sodium actinium sulfide (NaAcS2) [R-3m] by HSE06 → total magnetic moment per atom 0.0 Bohr magnetons per atom
zirconium(II) chloride [P-6m2] by HSE06+D3 → E_f -1.9 eV/atom [expt.: ZrCl2 (phase not stated): formation enthalpy = -502 kJ/mol (298.15 K)]
SrHgSn intermetallic [P63mc] by r2SCAN+rVV10 → mean atomic volume 29 Å3/atom
hafnium lead sulfide (Hf2PbS) [P-6m2] by r²SCAN → total magnetic moment per atom 0.0 Bohr magnetons per atom
wurtzite cadmium monoxide by r²SCAN → calculated band-gap energy 0.2 eV [expt.: CdO (Fm-3m): optical gap = 2.2 eV]
Li2PtAg2 [R-3m] by r²SCAN → mean atomic volume 15 Å3/atom
MnP-type palladium monogermanide [Pnma] by PBEsol, at 300 K with vibrations → V(300 K) from PBEsol including phonons 16.01 Å3/atom [expt.: volume = 15.75 Å³/atom (diffraction)]
potassium silver selenide (KAg3Se2) [C2/m] by r2SCAN+rVV10 → total magnetic moment per atom 0.0 Bohr magnetons per atom
K2Au3 [Immm] by r2SCAN+rVV10 → majority-minus-minority spin polarisation of the current 0.0 %, v_F (rms) 9.82 10⁵ m/s, minimum plasma frequency over all directions 2.50 eV, ρλ product 26.9 10⁻¹⁶ Ω m², ρλ along the best axis 20.5 10⁻¹⁶ Ω m², ρλ along the worst axis 59.8 10⁻¹⁶ Ω m²
plumbous fluoride [Amm2] by r²SCAN → total magnetic moment per atom 0.0 Bohr magnetons per atom
potassium copper chloride (K4CuCl3) [Pm-3m] by HSE06 → calculated minimum direct band gap 3.65 eV
manganese cobalt copper germanide (MnCoCuGe2) [Pmma] by r²SCAN → density ρ 7.94 g/cm^3, decomposition energy ΔE_d (compound minus competing phases) 61 meV/atom, cohesive energy E_c 4.01 eV/atom, electronic density of states at the Fermi level N(E_F) 0.39 per eV per atom
ZnAl2SiP4 [P-42m] by r2SCAN+rVV10 → density ρ 2.87 g/cm^3, decomposition energy ΔE_d (compound minus competing phases) 31 meV/atom, cohesive energy E_c 4.05 eV/atom
cesium gold fluoride (Cs2AuF) [Pmmm] by r2SCAN+rVV10 → total magnetic moment per atom 0.0 Bohr magnetons per atom
potassium rhenium phosphide (KReP2) [P63/mmc] by HSE06, on the structure from r2SCAN+rVV10, of the electrons alone, at long wavelengths → n (HSE06) 3.421, HSE06 birefringence 1.313
Cs2GeCl4 [Cmcm] by r2SCAN+rVV10 → E_f -1.8 eV/atom
K2TaO2(PO4) [Pnma], window: 120 400 by r2SCAN+rVV10 → ω_max(Γ) without LO-TO splitting 1212 cm-1
Zn4P5I [I-4] by HSE06 → calculated band-gap energy 2.4 eV
HgTl3Bi intermetallic [I4mm] by PBEsol, Reuss's bound at 300 K → Reuss-averaged bulk modulus at 300 K (PBEsol) 31.5 GPa
Mg3NbON3 [Pm-3m], temperature: 600, bands: hse06, doping: 21 by Boltzmann transport at a constant relaxation time (r2SCAN's bands fitted to HSE06's, with spin-orbit coupling) → S (p-type, 10²¹ cm⁻³, 600 K, constant τ) 87 uV/K, inertial (conductivity) effective mass at 10²¹ holes/cm³ and 600 K 0.65 m0, N_v*K* at 600 K for a hole density of 10²¹ cm⁻³ 3.6, p-type PF_max (600 K, τ = 10 fs) 23.1 μW/(cm K²), p-type PF_max (best axis, 600 K, τ = 10 fs) 23.1 μW/(cm K²), thermoelectric power factor (PF) anisotropy ratio, best/worst axis, with hole doping optimised for the best axis (T = 600 K) 1.0
YBiOS2 [P4/nmm] by HSE06 → calculated band-gap energy 1.1 eV
CaTl2 [P63/mmc] by r²SCAN → total magnetic moment per atom 0.0 Bohr magnetons per atom
Cs3PdClF4 [Cmcm] by HSE06 → calculated band-gap energy 4.1 eV
CuGaSi2As4 [I-42m], temperature: 300 by r²SCAN → maximum directional lattice thermal conductivity at 300 K from the Boltzmann transport equation with r2SCAN 33.43 W/mK, mean κ_lat at 300 K with no phonon–isotope scattering (r2SCAN phonon BTE) 30.84 W/mK, Γ_4ph/Γ_total of heat-carrying phonons at 300 K (r2SCAN, BTE) 11 %, Λ_50 at 300 K (phonon BTE, r2SCAN) 271.0 nm
Ba2AgH4 [I4/mmm] by r²SCAN → E_f -0.4 eV/atom
zinc beryllium telluride (ZnBeTe2) [P-4m2] by r2SCAN+rVV10 → total magnetic moment per atom 0.0 Bohr magnetons per atom
copper magnesium gallium telluride (CuMgGaTe3) [C2221] by HSE06 → calculated minimum direct band gap 1.67 eV, density ρ 5.05 g/cm^3
LiCo2P2 [I4/mmm] by r2SCAN, from the optical spectrum → Drude plasma energy ħω_p 3.90 eV
AuGa8 intermetallic [R-3m] by r2SCAN, from the optical spectrum → Drude plasma energy ħω_p 9.20 eV
potassium tetrahydridoborate [F-43m] by r²SCAN → static dielectric constant κ 4
BaMg2Pd [Cmcm] by r2SCAN, for the best-conducting or the mean polarisation → lowest plasmon energy (best-conducting or mean polarization) 7.77 eV
lead indium iodide (PbInI5) [P4/n] by r2SCAN+rVV10 → density ρ 5.24 g/cm^3, cohesive energy E_c 2.48 eV/atom